Simulation summary

Within HSE12s, Mg4Pd3Cu (space group Pmmm) is found to have a calculated band gap of 0.0 eV.
Li3AgCl4 (space group R3m) was studied in DD-r2SCANH, where its calculated band gap equals 6.0 eV.
BaLa2Pt (space group R-3m) was studied in HSE06 hybrid DFT, where its calculated band gap equals 0.0 eV.
Within HSE06 hybrid DFT, IrPd2 (space group I4/mmm) is found to have a calculated band gap of 0.0 eV.
Within BEEF-vdW, VNb3C2N2 (space group P3m1) is found to have a calculated band gap of 0.0 eV.
C6H2B2Cl2S4 (space group P-1) (2 GPa) was studied in DD-RSH-CAM, where its calculated band gap equals 5.1 eV.
Within r2SCAN meta-GGA, Cu3Sc3SiSe8 (space group P-4) is found to have a calculated band gap of 1.4 eV.
Within HSE06 hybrid DFT, ordered Cu2ZnSi0.5Ge0.5S4 (space group C2) is found to have a calculated band gap of 2.3 eV.
Within WC, ScBiO4 (space group Cmmm) (at 6 GPa) is found to have a calculated band gap of 0.6 eV.
Hf2NiSi2 (space group C2/m) ((001)-plane biaxial strain: +2.4%) was studied in DFT-LDA, where its calculated band gap equals 0.0 eV.
NaLuTe2 (space group P6_3/mmc) was studied in HISS, where its calculated band gap equals 2.2 eV.
Within HSEsol, RuNi2Al3 (space group P-3m1) ((11-20)-plane biaxial strain: -0.75%) is found to have a calculated band gap of 0.0 eV.
Within HSE06+D3, C20H16Br2 (space group P-1) (+1.5% biaxial strain in the (001) plane, other dimensions held) is found to have a calculated band gap of 4.3 eV.
Within LDA+SOC, Hf2ZrS5Se (space group P3m1) is found to have a calculated band gap of 0.3 eV.
Within HSE06 hybrid DFT, In4Al3P5As2 (space group R3m) (+3% [11-20] uniaxial strain) is found to have a calculated band gap of 1.6 eV.
SrMg2P2 (space group I4/mmm) was studied in DFT-LDA, where its calculated band gap equals 0.6 eV.
Within DFT (PBEsol), strontium orthovanadate (Sr3V2O8) (space group R-3m) ((0001)-plane biaxial strain: +3%) is found to have a calculated band gap of 3.6 eV. When unstrained Sr3V2O8 (R-3m) is measured, the band gap is 3.45 eV (powder, 295 K, UV-visible diffuse reflectance).
Au2GeSe3 (space group Cmc2_1) was studied in HSE06 hybrid DFT, where its calculated band gap equals 1.4 eV.
Pt (space group R-3m) was studied in OFR2, where its calculated band gap equals 0.0 eV. In experiments on Pt (Fm-3m), the band gap is 0 eV (a metal, no gap).
RuCo (space group Pmma) was studied in BLYP, where its calculated band gap equals 0.0 eV.
Within SCAN, dicobalt carbide (Co2C) (space group Pnnm) (+1.6% [001] uniaxial strain) is found to have a calculated band gap of 0.0 eV.
Cu4TeSeS6 (space group P1) was studied in HSE06 hybrid DFT, where its calculated band gap equals 1.5 eV.
Sc5PSe4 (space group I4/m) (8 GPa) was studied in HSE06 hybrid DFT, where its calculated band gap equals 0.0 eV.
TiMoCo (space group Imm2) was studied in r2SCAN-L, where its calculated band gap equals 0.0 eV.
Within HSE06 hybrid DFT, RhCoNi2Pt2 (space group Cm) is found to have a calculated band gap of 0.0 eV.
Within vdW-DF-cx, C4Cl3CoO4Si (space group R3) (+0.75% uniaxial strain along [11-20]) is found to have a calculated band gap of 3.8 eV.
Ta4Al2CN (space group P-31m) was studied in DFT (PBEsol), where its calculated band gap equals 0.0 eV.
Ba2Pb4HfO8 (space group I4/mmm) (at 9 GPa) was studied in HSE06 hybrid DFT, where its calculated band gap equals 1.7 eV.
Re3VS4Te4 (space group R3m) (at the lattice parameters of Re3SnS4Te4) was studied in HSE06 hybrid DFT, where its calculated band gap equals 0.0 eV.
Ag8Pd (space group P-3m1) was studied in HSE06 hybrid DFT, where its calculated band gap equals 0.0 eV.
Within LDA+U, RbLi2CrO4 (space group I-42m) (treated as non-magnetic) is found to have a calculated band gap of 0.0 eV.
Within HSE06 hybrid DFT, Li4WO5 (space group I4) (remark: doubtful: two programs disagree under PBEsol) is found to have a calculated band gap of 5.0 eV. Measurements on Li4WO5 (P-1) find an optical gap of 4.12 eV (powder, absorption onset in UV-Vis diffuse reflectance).